Computed values

Task: estimate the PBEsol result for MgZn<sub>3</sub>Se<sub>3</sub>Te (Pmm2) (fixed CdZn<sub>3</sub>Se<sub>3</sub>Te cell) (remark: without LO-TO splitting).
Answer: highest phonon wavenumber at q = 0 (without LO–TO splitting) 307 cm-1

Q: What does SevenNet-l3i5 (machine-learned potential) give for KSrPdAg (Amm2) (remark: without LO-TO splitting)?
A: The highest phonon wavenumber at q = 0 (without LO–TO splitting) is 140 cm-1.

Task: estimate the HSE06 result for MgZrAg (P4/nmm).
Answer: mean density of states in a window of roughly ±0.2 eV centred on E<sub>F</sub> 0.280 states/eV per atom

Task: estimate the PET-MAD-S 1.6 (machine-learned potential) result for GaAlB2P4 (Cm).
Answer: volume per atom 15.6 Å3/atom

Q: What does optB88-vdW give for Na2Ga2Se3Te (C2)?
A: The hole effective mass (harmonic mean over directions) is 0.451 m0.

Task: estimate the BLYP result for Cd<sub>3</sub>ZnS<sub>4</sub> (P-4m2).
Answer: calculated bandgap energy 1.08 eV

Task: estimate the BLYP result for AgIn<sub>2</sub>Ga<sub>3</sub>S<sub>4</sub>Se<sub>4</sub> (P2).
Answer: formation energy from the elements -0.60 eV atom⁻¹

Task: estimate the PBEsol result for In4AlN5 (Imm2).
Answer: lowest zone-center optical phonon frequency (negative if imaginary) 77.48 cm-1

Q: What does HISS give for LaGaTeSe (Pmc2<sub>1</sub>)?
A: The v<sub>L</sub> (polycrystal) is 4.184 km/s, the polycrystalline shear wave velocity is 2.488 km/s and the Debye temperature (elastic) is 274.1 K.

Q: What does BLYP give for HgCd<sub>3</sub>S<sub>2</sub>Se<sub>2</sub> (Pmm2) (remark: doubtful: it includes the strain energy of another functional's geometry)?
A: The formation energy from the elements is -0.49 eV atom⁻¹.

Q: What does HLE16 give for InGa2Al2N5 (Cm)?
A: The conduction-band effective mass is 0.26 m0.

Task: estimate the r²SCAN result for ScRu<sub>2</sub>P<sub>2</sub> (I4/mmm).
Answer: mean density of states in a window of roughly ±0.2 eV centred on E<sub>F</sub> 0.365 states/eV per atom

Q: What does r²SCAN give for Al<sub>2</sub>NP (Pmn2<sub>1</sub>) ((001) in-plane biaxial strain of -1.5%)?
A: The longest Al–neighbour distance in the first coordination sphere is 2.001 Å and the perpendicular strain ε<sub>⊥</sub> along the (001) normal is 0.795 %.

Task: estimate the vdW-DF3-opt2 result for IrSnSe<sub>4</sub> (C2/m) ((100) in-plane biaxial strain of -0.8%).
Answer: mean density of states in a window of roughly ±0.2 eV centred on E<sub>F</sub> 0.668 states/eV per atom

Q: What does PBEsol give for MgAl<sub>2</sub>TiO<sub>6</sub> (R3) (remark: without LO-TO splitting)?
A: The highest phonon wavenumber at q = 0 (without LO–TO splitting) is 708 cm-1.

Task: estimate the PBE0+SOC result for CsCuSe (Cmcm) (ε_[100] = -2.4%, uniaxial).
Answer: calculated bandgap energy 3.38 eV

Q: What does GW (G₀W₀@r2SCAN) give for InGa2P2As (I-4m2) (at 2 GPa)?
A: The calculated min. direct gap is 1.823 eV.

When Sr3Sc2Cu2O5Se2 (I4/mmm) is measured, the band gap is 2.9 eV.
Q: What does BLYP give for Sr<sub>3</sub>Sc<sub>2</sub>Cu<sub>2</sub>O<sub>5</sub>Se<sub>2</sub> (I4/mmm)?
A: The calculated min. direct gap is 1.692 eV.

Q: What does r²SCAN give for SrCu<sub>2</sub>O<sub>3</sub> (Pmmn) (ε_[001] = -1.5%, uniaxial) (remark: doubtful: the result may have an error that comes from the set-up or the analysis; without LO-TO splitting)?
A: The highest phonon wavenumber at q = 0 (without LO–TO splitting) is 591 cm-1.

Q: What does SG4 give for Al<sub>2</sub>GeS (I-42d)?
A: The conduction-band effective mass is 0.29 m0.

Task: estimate the r²SCAN result for Fr<sub>2</sub>RbH<sub>3</sub> (I4/mmm).
Answer: calculated min. direct gap 2.534 eV

Task: estimate the optB88-vdW result for Rb<sub>2</sub>LiRhF<sub>6</sub> (Fm-3m).
Answer: calculated bandgap energy 1.82 eV

Q: What does PBEsol give for CaMgPd2Si2 (P-3m1)?
A: The formation energy from the elements is -0.70 eV atom⁻¹.

Task: estimate the mBEEF result for BaCaCd2Ag2 (P-3m1).
Answer: volume per atom 28.8 Å3/atom